crystal	symmetry	system	theory	remark	result	expt.
GdYO4	Cm	on the lattice of LuYO4	TM	-	largest spin moment on one atom 6.744 μB	-
Mn5PtCo6	Cmmm	-	r2SCAN	-	largest spin moment on one atom 3.425 μB	-
CsFeI2Br	C2/m	++− spin pattern	mTASK	-	largest spin moment on one atom 3.638 μB	-
Mn3WO6	R-3	-1% uniaxial strain along [11-20]	r2SCAN	not the ground state	largest spin moment on one atom 4.493 μB; energy relative to the unstrained cell 0.526 meV/atom; uniaxial stress, positive in tension -1.313 GPa	unstrained Mn3WO6 (Ni3TeO6-type, R3): ordered moment 4.4 μB (for Mn, 5 K, neutron powder diffraction)
rubidium ferrate(VI)	Cmcm	moments aligned ferromagnetically	PBEsol	-	largest spin moment on one atom 1.253 μB	-
LiNbO3-type TiMnO3	-	under biaxial strain of -0.8% in the (0001) plane	r2SCAN	-	largest spin moment on one atom 4.414 μB; energy relative to the unstrained cell 1.563 meV/atom; mean in-plane stress, positive in tension -2.860 GPa	unstrained TiMnO3 (R3c): ordered moment 3.9 μB (for Mn, at 2 K, by neutron diffraction)
Ni2Cr3O8	Cmc21	-	r2SCAN	-	largest spin moment on one atom 2.330 μB	-
Mg2CrN3	C2/c	-	r2SCAN	-	largest spin moment on one atom 1.025 μB	-